Simulation summary

cesium thallium antimonide Cs₄TlSb₃ (Pmm2) by HSE06 hybrid DFT => theoretical Eg 0.00 eV
Pb2SeTe (P4/nmm) by DFT-LDA => theoretical Eg 0.16 eV [expt.: PbSe0.5Te0.5 (alloy, Fm-3m): band gap = 0.3 eV (300 K, optical gap)]
lithium tetraselenophosphate (Pmn2₁), -0.8% biaxial strain in the (010) plane by HISS => theoretical Eg 3.34 eV
SeO₄ (C2/c) by B3LYP (remark: not the ground state; doubtful) => theoretical Eg 1.73 eV
intermetallic MnNi₇ (P4/mmm) by DFT (PBEsol) => theoretical Eg 0.00 eV
CsLaCdCl6 (P312) by DFT (PBEsol) => theoretical Eg 4.15 eV
TaMo6 (Fmmm) by HSE06 hybrid DFT => theoretical Eg 0.00 eV
PbFCl, freestanding sheet by r2SCAN meta-GGA => theoretical Eg 3.95 eV
barium titanium tin oxide Ba₂TiSnO₆ (P4/mmm) by optPBE-vdW => theoretical Eg 1.75 eV
Ta5Nb3Mn4In4 (I4mm) by DFT-LDA => theoretical Eg 0.00 eV
rock-salt cadmium monoxide, +1% biaxial strain in the (110) plane by HSE06 hybrid DFT => theoretical Eg 0.84 eV [expt.: unstrained CdO (Fm-3m): band gap = 0.84 eV (100 K, thermoreflectance)]
zirconium palladium sulfide Zr₂PdS₆ (P1̄), on the lattice of Ti2PdS6 by HSE06+D3 => theoretical Eg 0.81 eV